Computed values

Mn2SnGe in I4mm, +1% isotropic strain within the (001) plane / MACE-MPA-0 (machine-learned potential) / volume per atom: 16.8 Å³/atom
GeSe in P63/mmc, under 2 GPa pressure / rev-vdW-DF2 / volume per atom: 22.2 Å³/atom; vs experimental value: GeSe (Pnma) at ambient pressure: volume = 22.57 Å³/atom (diffraction)